Computed values

At the r2SCAN level, AgCuSc2Se4 (space group I-42m) shows an electron effective mass m* of 1.73 m_e.
At the HSE06 level, InGa3NP2As (space group Pmm2) (+3% (001) biaxial strain, out-of-plane dimension fixed) shows a theoretical lowest direct bandgap of 0.553 eV.
According to r²SCAN+D3(BJ), Hf2Te2SeS7 (space group P1) (remark: doubtful) has an electron effective mass m* of 0.38 m_e.
According to PBEsol, Mg3Y2Zr (space group P4/mmm) has a lowest zone-centre optic mode frequency (negative when imaginary) of 84.84 cm^-1, a ρph(300 K) in the ab plane of 116.0 μΩ·cm, an e-ph resistivity at 300 K (I ∥ c) of 89.77 μΩ·cm, an EPC constant λ of 0.574 and an electron MFP at 300 K of 2.098 nm.
At the PBEsol level, In3GaO6 (space group Cmc21) (P = 12 GPa) shows a V/N of 11 Å^3/atom.
According to HSE06, Z-phase TaCrN has a bulk modulus of 333 GPa.
At the HISS level, VRuCo2 (space group P4/mmm) shows a density of electronic states g(E) within roughly 0.2 eV on either side of the Fermi level of 0.529 states/eV per atom, a Fermi-surface average of vF of 5.160 10⁵ m/s, a VRH shear modulus G of 169.0 GPa, a Young's modulus E in the Hill approximation of 429.1 GPa, an elastic stiffness coefficient c11 of 444.5 GPa and an elastic stiffness coefficient c12 of 289.1 GPa.
At the PBEsol level, Mg4RhAg (space group P4/mmm) shows a formation enthalpy of -0.3 eV/atom.
According to r2SCAN, FeCo2Pd (space group P4mm) (remark: doubtful: it relaxed to a cell whose proportions differ from the given one's by over 8%; without LO-TO splitting) has a maximum zone-center phonon frequency (no LO-TO splitting) of 250 cm^-1.
At the GFN1-xTB (tight binding) level, r-BN ([11-20] axis strained uniaxially by +2%) shows a theoretical lowest direct bandgap of 3.962 eV. In the lab, BN (hexagonal (h-BN), P63/mmc) shows a smallest direct gap of 6.4 eV (film, 300 K, photocurrent spectroscopy).
At the r2SCAN level, Hf4Si3Ge (space group Pm) shows an average distance from Si to its 9 nearest neighbors of 2.694 Å and an average distance from Ge to its 9 nearest neighbors of 2.726 Å.
At the LAK level, MoRuNi2 (space group I4/mmm) shows a V/N of 13 Å^3/atom.
According to PET-OMat-S (machine-learned potential), V3CuAg (space group Cmcm) has a formation enthalpy of 0.1 eV/atom.
At the r2SCAN level, Zn2Sn2Bi3As (space group C2) shows a density of electronic states g(E) within roughly 0.4 eV on either side of the Fermi level of 0.078 states/eV per atom, a VRH shear modulus G of 21.88 GPa, a Young's modulus E in the Hill approximation of 56.33 GPa, a highest phonon frequency at q = 0 for the cell used in the calculation of 224.0 cm^-1, a Poisson's ratio (Voigt–Reuss–Hill average) of 0.287 and a polycrystalline longitudinal elastic wave velocity vl of 3.253 km s⁻¹.
At the HSE06 level, TiMo2Si2C5 (space group R3m) (-1% isotropic strain within the (0001) plane) shows a theoretical VBM–CBM gap of 0.0 eV.
At the r2SCAN level, Sr2IrPdN2 (space group Pmmm) shows an EPC constant λ of 0.095 and an electron MFP at 300 K of 33.03 nm.
At the AM05 level, InSnF5 (space group Immm) (-1.5% isotropic strain within the (001) plane) shows an energy relative to the unstrained structure of 3.122 meV/atom and a mean in-plane stress (negative in compression) of -1.707 GPa.
According to r²SCAN+rVV10, Pt4GeSi (space group P4mm) has a density of electronic states g(E) within roughly 0.2 eV on either side of the Fermi level of 0.201 states/eV per atom.
At the LDA level, Ti3Ga (space group P63/mmc) (with the lattice vectors of Ti3Sn) shows a density of electronic states g(E) within roughly 0.2 eV on either side of the Fermi level of 0.999 states/eV per atom.
At the r²SCAN+SOC level, TiRhCu (space group C2/c) shows a formation enthalpy of -0.5 eV/atom.
At the HSE12s level, Ti4Rh (space group R-3m) shows a density of electronic states g(E) within roughly 0.2 eV on either side of the Fermi level of 0.726 states/eV per atom.
According to LDA, Zr2Br5Cl (space group Amm2) (remark: doubtful: the gap is so narrow that the bands may be crossed or inverted) has a theoretical VBM–CBM gap of 0.0 eV.
At the PET-OMAD-S (machine-learned potential) level, ZrPtPb (space group F-43m) shows a polycrystalline longitudinal elastic wave velocity vl of 4.057 km s⁻¹, a polycrystalline shear wave velocity of 2.114 km s⁻¹ and a Debye characteristic temperature from elastic data of 251.2 K.
According to PET-OMat-S (machine-learned potential), In2Al2N3As (space group Pmm2) has a V/N of 16 Å^3/atom.
According to PBEsol, rock-salt InP (space group Fm-3m) (-2.25% uniaxial strain along [111]) (remark: without LO-TO splitting) has a maximum zone-center phonon frequency (no LO-TO splitting) of 179 cm^-1. When unstrained InP (zinc blende, F-43m) is measured, the highest zone-centre phonon is 302 cm⁻¹ (confocal micro-Raman).
At the PET-MAD-S 1.6 (machine-learned potential) level, YAlWS6 (space group P312) shows a lowest zone-centre optic mode frequency (negative when imaginary) of -62.32 cm^-1.
According to HSE06, BaZnOS (space group Cmcm) has a theoretical VBM–CBM gap of 3.4 eV. As measured, it has a band gap of 3.9 eV (powder, diffuse reflectance).
According to MACE-MPA-0 (machine-learned potential), Hf2PdAl3 (space group R-3m) has a V/N of 17 Å^3/atom.
According to PET-OMat-S (machine-learned potential), Li5Ag3 (space group Cmmm) (remark: doubtful: it relaxed to a cell whose proportions differ from the given one's by over 8%) has a V/N of 16 Å^3/atom.
At the PBEsol level, Ca5VO6 (space group C2/m) ([010] axis strained uniaxially by -2%) (remark: not the ground state; without LO-TO splitting) shows a maximum zone-center phonon frequency (no LO-TO splitting) of 484 cm^-1.
At the HSE06 level, Cu3Al5 (space group Fmm2) shows a density of electronic states g(E) within roughly 0.2 eV on either side of the Fermi level of 0.246 states/eV per atom.
According to r2SCAN, InGa2Al3As6 (space group P3m1) (remark: doubtful) has a κph ∥ c at 300 K of 15.03 W m⁻¹ K⁻¹.